formula	space group	system	functional	remark	result	expt.
Mg6 S3 Se1 Te2	Pmm2	-	MACE-MPA-0 (machine-learned potential)	-	frequency of the lowest Γ-point optical mode (negative values denote imaginary frequencies) 39.91 cm-1	-
Ga1 Sb1 Se2 Te1	-	nanosheet, isotropic in-plane strain of +0.5%	DFT (r2SCAN)	doubtful: it includes the strain energy of another functional's geometry	strain energy -1.459 meV/atom	-
4H-tin disulfide	P6_3mc	-	PBE+D3(BJ)	-	total-energy difference E − E_I-42d -112.8 meV/atom	-
Be2 Li2 S1 Si1	P4mm	-	DFT-LDA	doubtful; without LO-TO splitting	highest phonon wavenumber at q = 0 (without LO–TO splitting) 605 cm-1	-
Cd1 Mg2 O5 Zn2	R3m	+0.75% biaxial strain parallel to (10-10)	DFT (PBE)	-	electron effective mass 0.19 m_e	-
Nb3 Si4 W1	Pm	-	DFT (PBE)	-	calculated E_gap 0.00 eV	-
CdI2-type hafnium disulfide	-	-	DFT-LDA	-	frequency of the lowest Γ-point optical mode (negative values denote imaginary frequencies) 155.4 cm-1	-
Co1 Fe1 Ni1 Pd1	Pmm2	-	EAM (force field)	-	bulk elastic modulus 160 GPa	-
Bi1 S3 Sb1	C2	-	hybrid DFT (HSE06)	-	calculated Eg^dir 1.857 eV	-
dicobalt phosphide	Pnma	[001] axis strained uniaxially by -2.25%	SevenNet-0 (machine-learned potential)	-	volume per atom 10.6 A^3/atom	unstrained Co2P (Pnma): volume 10.92 Å³/atom (diffraction)
Hg2SbBr	P3m1	-	DFT (PBE)	-	formation energy per atom -0.13 eV atom⁻¹	-
Bi1 O3 Ru1	R3c	-	MACE-MPA-0 (machine-learned potential)	-	volume per atom 12.8 A^3/atom	-
Mg4SnSiO8	F-43m	-1.6% biaxial strain in the (001) plane	rigid-ion Morse (force field)	-	strain energy 3.224 meV/atom; mean biaxial stress (tension positive) -3.055 GPa	-
Lu1 Ni3 O8 Sr2	P4/mmm	-	PBE+U	-	volume per atom 11.9 A^3/atom	-
BaSrZr2O6	P4/mmm	-1.5% biaxial strain in the (001) plane	DFT-LDA	-	strain energy 8.470 meV/atom; mean biaxial stress (tension positive) -6.536 GPa	-
calcium fluoride	Fm-3m	-	r²SCAN+rVV10	-	calculated E_gap 7.88 eV	band gap 12.0 eV (298 K)
Mo1 Se4 V1	Cmmm	-	DFT-LDA	doubtful: it includes the strain energy of another functional's geometry	formation energy per atom -0.40 eV atom⁻¹	-
As2 Mg1 O8 Si1	Amm2	[010] axis strained uniaxially by -1%	DFT (r2SCAN)	-	distance from Si to its farthest first-shell neighbor 1.876 angstrom; strain averaged over the two transverse directions 0.243 %	-
Co1 Ir2 Si6	P-3m1	uniaxial strain ∥ [1-100]: +2%, transverse dimensions constant	vdW-DF	-	N(E) within ~0.2 eV of EF 0.346 states/eV per atom	-
K3 Sr1	Pm-3m	-	MACE-MPA-0 (machine-learned potential)	-	Hill-averaged shear modulus GH 1.77 GPa; E_VRH 4.64 GPa; elastic modulus C11 5.57 GPa; elastic modulus C12 3.42 GPa; elastic modulus C44 2.46 GPa; Poisson's ratio (Hill) 0.313	-
Al1 B2 Ga1 N4	P-6m2	-	DFT-LDA	-	hole effective mass (harmonic mean over directions) 0.528 m_e	-
Al1 Cu1	P-6m2	[1-100] axis strained uniaxially by -1%	DFT (r2SCAN)	-	N(E) within ~0.2 eV of EF 0.221 states/eV per atom; mean carrier speed at the Fermi energy 8.496 10⁵ m/s	-
Na2GaBC2	P-6m2	-	SevenNet-0 (machine-learned potential)	-	volume per atom 12.8 A^3/atom	-
Mo1 S4 W1	P-6m2	-2% biaxial strain parallel to (0001)	PBE+D3(BJ)	-	frequency of the lowest Γ-point optical mode (negative values denote imaginary frequencies) 34.62 cm-1	-